PBE predicts that the (100) face of strontium zirconium tin oxide (Sr2ZrSnO6) [P4/mbm] (thickness t = 5.8 Å) has a mean distance to the nearest neighbour of 2.101 Å, a distance between the film's outermost nuclei of 4.878 Å and a shortest distance between two atoms of 1.929 Å.

LDA gives rutile GeO2 (100) [P42/mnm] (thickness t = 6.6 Å) (remark: doubtful: it includes the strain energy of another functional's geometry) a surface energy of 1.40 J/m2.

PBE gives a substitutional Fe impurity at the Co site in cobalt nickel germanide (CoNiGe2) [Pmc21] (doped with 12.5% iron, biaxially strained by +2% in the ordered crystal's own (100) plane) a density of states within about 0.4 eV of the Fermi level of 0.467 states/eV per atom, a spin polarisation near the Fermi level of -7.29 %, a net spin moment of the cell of 1.302 μB and a largest spin moment on one atom of 1.028 μB.

PBEsol predicts that a neutral Si vacancy defect in alpha-SrSi2 (24-atom supercell) has a mean outward shift of the defect site's first shell of neighbours of -0.097 Å and a largest shift of a host atom of 0.372 Å.

In the lab, InP (F-43m) shows a work function of 4.65 eV ((110) face). PBEsol gives NaCl-type InP (110) (thickness t = 7.7 Å) a work function of 4.81 eV.

PBEsol predicts that mercury barium copper oxide (HgBa2CuO4) [P4/mmm] has a volume of 18.0 Å³/atom.

When MoSi2 (I4/mmm) is measured, the work function is 4.73 eV. PBEsol predicts that α-MoSi2 (001) (thickness t = 15.7 Å) has a work function of 4.50 eV.

PBE predicts that the (010) surface of YNbSi4 [Amm2] (3.7 Å film) has a mean distance to the nearest neighbour of 2.464 Å, a distance between the film's outermost nuclei of 4.875 Å and a shortest distance between two atoms of 2.328 Å.

Experiment gives C (P63/mmc) a band gap of 0.0 eV (film, 1 layer, electrical transport in field-effect transistors). non-SCC DFTB+LJ (tight binding) gives a 2D sheet of 2H graphite (C) (3 ML) a calculated band gap of 0.00 eV.

PBEsol predicts that a neutral O vacancy (site 1 of 2) in Lu3GaO6 [R-3] (40-atom cell, from the pure elements) has a formation energy of 5.81 eV.

MACE-MPA-0 (machine-learned potential) gives the (100) surface of RuIrO4 [P-421m] (8.9 Å film) a surface energy of 1.61 J/m2.

PET-MAD-S 1.6 (machine-learned potential) predicts that Mg6SiSn2 [Immm] has a formation energy of -0.23 eV/atom.